| Compound | Space group | Case | lab value | Method | Remark | Result |
|---|---|---|---|---|---|---|
| RhAu3Cu4 (100) surface | C2/m | 4.0 Å film | - | HSE06 | - | calculated band gap Eg 0.00 eV |
| ordered ZnS0.6Se0.4 | Imm2 | - | - | PBEsol | - | ΔEf -0.76 eV/atom |
| L21 TiCu2Al | - | substitutional Fe impurity at the Ti site (Fe(Ti)), 1 in 8 | - | OFR2 | doubtful: it includes the strain energy of another functional's geometry | substitutional energy 1.43 eV |
| SrCa5Mg4 | P4/mmm | Na substituting for Ca (site 2 of 3), 1 in 20 | - | r2SCAN | - | a-axis length 3.983 Å; cell length c 21.95 Å; average of the 4 shortest interatomic distances from the doping site 3.399 Å; relative change in volume per atom -0.276 % |
| Ga2Al2NP3 (010) surface | Cm | 3.7 Å film | - | HISS | - | IP 6.70 eV |
| YPd2Sn | P63/mmc | - | YPd2Sn (cubic L21 Heusler, Fm-3m): Debye temperature 210 K (ceramic, calorimetric, relaxation calorimetry) | PBEsol | - | elastic constant C33 170.2 GPa; elastic constant C44 39.10 GPa; Poisson's ratio (Voigt–Reuss–Hill average) 0.327; longitudinal sound speed in the polycrystalline material 4.534 km s⁻¹; polycrystalline transverse sound velocity 2.298 km s⁻¹; Debye temperature derived from elastic moduli 284.3 K |
| LaY3In2 | Pmc21 | - | - | PBEsol | - | ΔEf -0.41 eV/atom |
| Ti2Cr2AlC3 | P63/mmc | substitutional Mn impurity at the Cr site (Mn(Cr)), 8.33% Mn | - | r2SCAN | - | electronic density of states near the Fermi level (within about 0.4 eV) 0.342 states/eV per atom; spin polarization around the Fermi energy 26.79 %; total spin moment ms of the cell 23.9 μ_B; largest atomic spin magnetic moment 2.599 μ_B |
| Nb2Cu | - | (101) thin film, about 8 Å thick, with Ag for the outermost Cu | - | r2SCAN | - | WF 4.21 eV |
| TaVCrC2 | R3m | (11-20) surface, 5.9 Å film | - | PBEsol | doubtful | largest atomic spin magnetic moment 1.075 μ_B |
| ZrVN2 | P3m1 | substitutional Nb impurity at the Zr site (Nb(Zr)) (site 1 of 3), 16.7% Nb | - | PBEsol | - | electronic density of states near the Fermi level (within about 0.4 eV) 0.636 states/eV per atom |
| Mg2LaPt | Cmcm | - | - | PBEsol | - | ΔEf -0.68 eV/atom |